Simulation summary

At the r2SCAN level, HZO in Cmmm, No. 65 (biaxial ε_∥ = +1.5%, (100) plane) shows a lattice constant a of 6.801 Å, a b lattice parameter of 6.961 Å, a lattice parameter c of 3.281 Å, a ρ of 7.135 g/cm3, an avg. NN distance r_NN of 2.093 Å and a shortest Hf–X distance (X in the first shell) of 2.073 Å.

According to MS2, Cs3KSe2 in P-4m2, No. 115 (remark: doubtful: it includes the strain energy of another functional's geometry) has an enthalpy of formation of -1.15 eV per atom.

According to PET-MAD-S 1.6 (machine-learned potential), AgMgSn in I4mm, No. 107 has a V/N of 20.9 A^3/atom.

At the AM05 level, Ag2Al2STeSe2 in C2, No. 5 (biaxial ε_∥ = -0.5%, (001) plane) shows a theoretical energy gap of 1.49 eV.

At the r²SCAN+D3(BJ)-ATM level, Zn3ScAlS6 in R3m, No. 160 shows a V/N of 20.0 A^3/atom.

According to HISS, WPt in Pmma, No. 51 has a polycrystalline shear wave velocity of 2.988 km/s and a Debye temperature from elastic constants of 401.9 K.

At the PBEsol level, WTiSi3C5 in P3m1, No. 156 (under uniaxial strain of -2.4% in the [11-20] direction, other dimensions fixed) shows a wavenumber of the lowest-lying optical phonon at the Brillouin zone centre (negative if imaginary) of 65.96 cm-1.

According to MACE-MPA-0 (machine-learned potential), antiperovskite Ca3SnO in Pm-3m, No. 221 has an enthalpy of formation of -1.69 eV per atom.

At the r2SCAN level, Hg2Pb2TeSe3 in Fmm2, No. 42 shows a ρ of 6.815 g/cm3, an avg. NN distance r_NN of 2.778 Å, a lattice constant a of 9.050 Å, a b lattice parameter of 9.391 Å, a lattice parameter c of 13.53 Å and a Se–neighbour distance averaged over the 4 closest atoms of 2.828 Å.

At the r2SCAN level, perovskite YGaO3 in Pnma shows an electron band mass of 0.47 m0.

According to PET-OMat-S (machine-learned potential), CsLi2P in R-3m (remark: without LO-TO splitting) has a highest-frequency Γ mode without LO–TO splitting of 449 cm-1.

At the LDA level, Pb2NiF6 in P-3, No. 147 shows an electron band mass of 2.53 m0.

According to PBEsol, Hf2ZrC2 in R-3m, No. 166 has a product of resistivity and electron mean free path in the ab plane of 16.26 10⁻¹⁶ Ω m², a ρλ product along [001] of 28.78 10⁻¹⁶ Ω m², a Poisson's ratio (Voigt–Reuss–Hill average) of 0.287, a polycrystalline longitudinal sound velocity of 5.041 km/s, a polycrystalline shear wave velocity of 2.755 km/s and a Debye temperature from elastic constants of 372.4 K.

According to HSE06, YScB4 in Pmmm, No. 47 (1/1 SL) has a density of states within about 0.4 eV of the Fermi energy of 0.240 states/eV per atom.

According to PBEsol, lanthanum tungsten nitride in Pmc2_1, No. 26 has a V/N of 12.7 A^3/atom.

At the MACE-MPA-0 (machine-learned potential) level, In3VNi2Se6 in P-62m, No. 189 shows a bulk modulus K of 43 GPa.

At the r2SCAN level, PdNiAgIn2 in P3m1, No. 156 (pressurized to 8 GPa) shows a lattice constant a of 4.278 Å, a lattice parameter c of 5.360 Å, a ρ of 9.824 g/cm3, an avg. NN distance r_NN of 2.599 Å, a shortest Ag–X distance (X in the first shell) of 2.679 Å and a maximum first-shell bond length around silver of 2.931 Å.

At the PBEsol level, GaAlPSb in Pmm2, No. 25 shows a polycrystalline shear wave velocity of 2.957 km/s and a Debye temperature from elastic constants of 337.9 K.

According to LDA+SOC, RbYS2 in P-3m1, No. 164 has a theoretical energy gap of 2.19 eV. Measurements on RbYS2 (R-3m) find a band gap of 4.04 eV (doped, band edge in photoluminescence excitation).

At the r2SCAN level, NaLi2O3 in R32, No. 155 (remark: doubtful: the cell and its end members may not have kept one structure) shows a ΔE_mix vs. P-6m2 LiO and P-6m2 NaO of 110.9 meV atom⁻¹.

At the r2SCAN level, Ti3Ag2Ga in P4/mmm, No. 123 (remark: doubtful) shows a Drude plasma frequency for light polarized along c of 2.419 eV.

At the HSE06 level, CoIrGe2 in Pmn2_1, No. 31 (remark: doubtful: it relaxed to a cell whose proportions differ from the given one's by over 8%) shows a theoretical energy gap of 0.00 eV.

According to r2SCAN, Sc2AsS in R-3m has an enthalpy of formation of -1.90 eV per atom.

At the SevenNet-l3i5 (machine-learned potential) level, Sb2Ga2S5Se in C2, No. 5 shows a bulk modulus K of 14 GPa.

According to r2SCAN, AgZn2AlSe2S2 in Fmm2 has a static dielectric constant κ of 8.8.

At the PBEsol level, MgBe2HgTe4 in P-42m, No. 111 (remark: doubtful) shows a static dielectric constant κ of 12.0.

According to LDA, LaGa2Al4 in Cmmm has an enthalpy of formation of -0.30 eV per atom.

At the LDA level, KLaTi2O6 in C2/m shows a V/N of 16.3 A^3/atom.

According to r2SCAN, PbSnSe2 in P4/mmm, No. 123 has a wavenumber of the lowest-lying optical phonon at the Brillouin zone centre (negative if imaginary) of -73.03 cm-1.

At the r²SCAN+SOC level, TiMoNbIr in F-43m, No. 216 shows a theoretical energy gap of 0.00 eV.

At the r2SCAN level, Mg3Te2S in Cc, No. 9 (biaxial ε_∥ = +0.75%, (001) plane) shows a V/N of 29.9 A^3/atom.

At the HSE06+D3 level, C2N2 in Pbca shows a wavenumber of the lowest-lying optical phonon at the Brillouin zone centre (negative if imaginary) of 39.09 cm-1.